DFT results

tetragonal AuInI4 in I-4 by HSE06 -> ρ 5.052 g/cm3, mean nearest-neighbour (NN) spacing 2.756 Å, unit-cell parameter a 6.643 Å, unit-cell edge length c 12.21 Å, average Au-site bond length (4 nearest neighbors) 2.805 Å
hexagonal LiHfNO in P-6m2 by r2SCAN -> ρ 7.600 g/cm3, mean nearest-neighbour (NN) spacing 2.083 Å, unit-cell parameter a 3.607 Å, unit-cell edge length c 4.177 Å, average Hf-site bond length (5 nearest neighbors) 2.085 Å
trigonal Ca2SCl2 in P-3m1 by r²SCAN+D3(BJ) -> ρ 2.397 g/cm3, mean nearest-neighbour (NN) spacing 2.752 Å, unit-cell parameter a 4.054 Å, unit-cell edge length c 8.912 Å, average Ca-site bond length (6 nearest neighbors) 2.791 Å
L12 TaIr3 by r2SCAN -> ρ 21.24 g/cm3, mean nearest-neighbour (NN) spacing 2.756 Å, unit-cell parameter a 3.898 Å, average Ir-site bond length (12 nearest neighbors) 2.756 Å; vs measured: density 20.6 g/cm³ (approximate), a = 3.886 Å (diffraction)
orthorhombic LuScS2F2 in Imma by HSE06 -> ρ 6.104 g/cm3, mean nearest-neighbour (NN) spacing 2.477 Å, unit-cell parameter a 5.118 Å, lattice parameter b 5.125 Å, unit-cell edge length c 13.36 Å, mean interatomic distance between scandium and its 4 nearest neighbouring atoms 2.366 Å
rhombohedral barium fluorogermanate in R-3m by HSE06 -> ρ 4.780 g/cm3, mean nearest-neighbour (NN) spacing 1.930 Å, unit-cell parameter a 7.379 Å, unit-cell edge length c 7.160 Å, average Ge-site bond length (6 nearest neighbors) 1.803 Å; vs measured: density 4.56 g/cm³, a = 7.3, c = 7.11 Å (BaSiF6 type)
rhombohedral Cu2Pb3Se2Te3 in R3m by r2SCAN -> ρ 8.074 g/cm3, mean nearest-neighbour (NN) spacing 2.900 Å, unit-cell parameter a 4.172 Å, unit-cell edge length c 52.78 Å, average Cu-site bond length (6 nearest neighbors) 2.794 Å
trigonal Sn2ZrS3Te3 in P3m1 by rVV10 -> ρ 5.314 g/cm3, mean nearest-neighbour (NN) spacing 2.789 Å, unit-cell parameter a 3.917 Å, unit-cell edge length c 18.99 Å, average Sn-site bond length (6 nearest neighbors) 2.828 Å
hexagonal YPd3Al2 in P6/mmm by r2SCAN -> ρ 7.353 g/cm3, mean nearest-neighbour (NN) spacing 2.645 Å, unit-cell parameter a 5.531 Å, unit-cell edge length c 3.940 Å, average Pd-site bond length (8 nearest neighbors) 2.651 Å
KRb3Ag2Sb2 in Pm by r2SCAN -> ρ 4.219 g/cm3, mean nearest-neighbour (NN) spacing 3.193 Å, unit-cell parameter a 6.742 Å, lattice parameter b 6.466 Å, unit-cell edge length c 7.040 Å, cell angle beta (conventional cell) 104.6 deg
tetragonal Nb7Ir in I4/mmm by r2SCAN -> ρ 10.08 g/cm3, mean nearest-neighbour (NN) spacing 2.814 Å, unit-cell parameter a 4.606 Å, unit-cell edge length c 13.09 Å, average Nb-site bond length (8 nearest neighbors) 2.827 Å
hexagonal Ru2Co in P6_3/mmc by PBEsol -> ρ 11.61 g/cm3, mean nearest-neighbour (NN) spacing 2.433 Å, unit-cell parameter a 4.094 Å, unit-cell edge length c 5.144 Å, average Ru-site bond length (8 nearest neighbors) 2.600 Å
Ba2AlTaO6 in P4/mmm by r2SCAN -> ρ 7.465 g/cm3, mean nearest-neighbour (NN) spacing 2.134 Å, unit-cell parameter a 4.007 Å, unit-cell edge length c 8.016 Å, average Ba-site bond length (12 nearest neighbors) 2.839 Å
Ca in Im-3m by r2SCAN -> ρ 1.532 g/cm3, mean nearest-neighbour (NN) spacing 3.836 Å, unit-cell parameter a 4.430 Å, min. NN distance for Ca 3.836 Å; vs measured: density 1.52 g/cm³ (bcc, 753 K), a = 4.48 Å (β, bcc, high-temperature phase)
tetragonal Mg2NiAg in P4/mmm by r2SCAN -> ρ 5.631 g/cm3, mean nearest-neighbour (NN) spacing 2.693 Å, unit-cell parameter a 3.077 Å, unit-cell edge length c 6.702 Å, average Mg-site bond length (13 nearest neighbors) 2.868 Å
orthorhombic TiRu3RhAl3 in Amm2 by r2SCAN -> ρ 8.210 g/cm3, mean nearest-neighbour (NN) spacing 2.583 Å, unit-cell parameter a 4.264 Å, lattice parameter b 8.449 Å, unit-cell edge length c 6.006 Å, average Ti-site bond length (14 nearest neighbors) 2.773 Å